Computed values

* ordered In0.5Ga0.5N (Pc), As atom occupying a N lattice site (site 3 of 4), substitution level 1/16: r²SCAN substitution energy 1.62 eV
* Ti6Ga2N (titanium gallium nitride) (P4/mmm), neutral vacancy on the N sublattice, pure-element reservoirs, 36-atom supercell: r²SCAN defect formation energy 4.05 eV
* intermetallic Fe4Co3 (I4/mmm), (100)-oriented surface, 5.6 Å thin film: r²SCAN specific surface energy 2.87 J/m^2
* Zn2Ga4Se5S3 (Pm): rev-vdW-DF2 alloy formation enthalpy from the R3m parent compounds ZnGa2Se4 and ZnGa2S4 4.298 meV/atom
* Mg3La3Pd2In (P-62m): PBEsol V/N 24.3 Å3/atom
* Rh8Al (I4/mmm), neutral Rh vacancy (next to 1 Al and 11 Rh), 27-atom cell, Rh-rich: MACE-MPA-0 (machine-learned potential) defect formation energy 1.81 eV
* SrLaPd2As2 (strontium lanthanum palladium arsenide) (P-3m1), (11-20)-oriented surface, 4.3 Å thin film: r²SCAN specific surface energy 1.13 J/m^2
* Ti3PtO (titanium platinum oxide) (I4/mcm), neutral vacancy on the Ti sublattice (14-fold site), 40-atom simulation cell: r²SCAN DOS within ~0.4 eV of EF 0.805 states/eV per atom
* Zr2Ti2Cr3N7 (zirconium titanium chromium nitride) (R3m): r²SCAN formation energy -1.40 eV per atom
* ordered InAs0.5Sb0.5 (P4/nmm): HSE06 (remark: doubtful: it includes the strain energy of another functional's geometry) formation energy -0.02 eV per atom
* MgSc2Au2 (P4/mbm): r²SCAN+D3(BJ) V/N 20.0 Å3/atom
* Al7As5Sb2 (I-4m2), neutral vacancy on the Sb sublattice, 28-atom simulation cell: mTASK calculated largest gap near EF 0.960 eV, calculated HOMO-LUMO energy gap ΔEHL 0.000 eV
* CuBS2 (I-42d), Sb substituting for B, 1 in 8: PBEsol calculated largest gap near EF 0.882 eV, calculated HOMO-LUMO energy gap ΔEHL 0.882 eV; vs experimental value: undoped CuBS2 (I-42d): band gap 3.61 eV (powder, UV-Vis diffuse reflectance)
* V2Pt3S3Se7 (Cm), two-dimensional structure, thickness 1 layer: rVV10 (remark: doubtful) conduction band minimum below the vacuum level 5.10 eV
* intermetallic TaNb2 (Cmmm): PBEsol Debye characteristic temperature from elastic data 259.9 K
* intermetallic Ag2Sn (P-62m), Zn atom occupying an Ag lattice site (13-fold site), substitution level 1/18: PBEsol DOS within ~0.4 eV of EF 0.317 states/eV per atom